First-principles data

Within vdW-DF3-opt1, Zr2TeSe (space group Imma) is found to have a near-Fermi-level density of states (DOS, window half-width ≈ 0.4 eV) of 0.600 states/eV per atom and a ΔE_mix vs. P4/nmm ZrTe and P4/nmm ZrSe of 29.57 meV/atom.
Within r2SCAN meta-GGA, Cs3NaSe (space group Pm-3m) is found to have a V/N of 71.0 Å³/atom.
Within HSE06 hybrid DFT, V4W (space group R-3m) is found to have a formation energy per atom of -0.03 eV per atom.
Within r2SCAN meta-GGA, MgCu2SnSe3Te (space group Cm) is found to have a lowest zone-center optical phonon frequency (negative if imaginary) of 54.47 cm⁻¹.
Within DFT (PBEsol), Y2ZrIr3 (space group P-3m1) is found to have an isotropically averaged Drude plasma energy of 5.102 eV, an in-plane Drude plasma frequency of 5.140 eV, an intraband plasma frequency ω_p (E ∥ c) of 5.024 eV, a (ρλ)_avg over directions of 11.46 10⁻¹⁶ Ω m², a basal-plane resistivity scaling figure of merit (ρ_0λ) of 11.22 10⁻¹⁶ Ω m² and a ρ × λ parallel to the c axis of 11.97 10⁻¹⁶ Ω m².
Within r2SCAN+D3(BJ), Hf3S3Se2Te (space group R3) is found to have a lowest zone-center optical phonon frequency (negative if imaginary) of 59.72 cm⁻¹.
When MgO2 (Pa-3) is measured, the optical gap is 4.41 eV (nanostructure, UV-Vis absorption). MgO2 (space group Pa-3) was studied in r2SCAN meta-GGA, where its calculated minimum vertical band gap equals 4.710 eV.
Rb6OTe2 (space group Fm-3m) was studied in r2SCAN+D3(BJ)-ATM, where its V/N equals 36.8 Å³/atom.
Within DFT (PBEsol), MgCdZn2O4 (space group P-42m) is found to have a formation energy per atom of -1.62 eV per atom.
Within HSE06 hybrid DFT, Ag2CuAsS4 (space group I-4) is found to have a calculated minimum vertical band gap of 1.550 eV and a directional harmonic mean hole mass ⟨1/m_h*⟩⁻¹ of 0.418 m_e.
ScBN2 (space group R3m) was studied in HSE06 hybrid DFT, where its calculated minimum vertical band gap equals 3.303 eV.
Within HSE06 hybrid DFT, GaAl3N2P2 (space group Pm) (+4.5% uniaxial strain along [001]) is found to have a calculated minimum vertical band gap of 1.375 eV.
YScAlN3 (space group P3m1) (-0.8% [1-100] uniaxial strain) was studied in r2SCAN meta-GGA (remark: without LO-TO splitting), where its maximum zone-center phonon frequency (no LO-TO splitting) equals 684 cm⁻¹.
Ca5Sb2OTe (space group P4/mmm) was studied in r2SCAN meta-GGA (remark: without LO-TO splitting), where its maximum zone-center phonon frequency (no LO-TO splitting) equals 361 cm⁻¹.
Ba2ZnO2BrCl (space group Cm) was studied in WC (remark: doubtful: it includes the strain energy of another functional's geometry), where its formation energy per atom equals -2.26 eV per atom.
Y6Al5InO18 (space group Cm) was studied in r2SCAN meta-GGA (remark: doubtful), where its directional harmonic mean hole mass ⟨1/m_h*⟩⁻¹ equals 1.774 m_e.
Within PET-OMat-S (machine-learned potential), CuRh3Al4 (space group Im-3m) is found to have a V/N of 13.5 Å³/atom.
Within r2SCAN+D3(BJ), Zr3SSe5 (space group P3m1) (remark: without LO-TO splitting) is found to have a maximum zone-center phonon frequency (no LO-TO splitting) of 315 cm⁻¹.
RbF2 (space group I4/mmm) (in the unit cell of CsF2) was studied in DFT-LDA, where its near-Fermi-level density of states (DOS, window half-width ≈ 0.2 eV) equals 1.280 states/eV per atom and its average Fermi velocity equals 1.472 10⁵ m/s.
Within CHGNet 0.3.0 (machine-learned potential), Lu2AsBi (space group R-3m) (-1.2% biaxial strain in the (0001) plane) (remark: doubtful: it relaxed to a cell whose proportions differ from the given one's by over 8%) is found to have a lowest zone-center optical phonon frequency (negative if imaginary) of 33.01 cm⁻¹.
Within M05-2X, NaAuBaTeSe (space group P2) (-0.8% [010] uniaxial strain) is found to have a calculated minimum vertical band gap of 5.408 eV.
Y2ScInN4 (space group Pmm2) was studied in revTPSS, where its calculated minimum vertical band gap equals 0.795 eV.
Within DFT (PBEsol), MgLaRhGe2 (space group I-4m2) is found to have a formation energy per atom of -0.74 eV per atom.
V6IrGa (space group Pm-3) was studied in HISS, where its near-Fermi-level density of states (DOS, window half-width ≈ 0.2 eV) equals 0.574 states/eV per atom.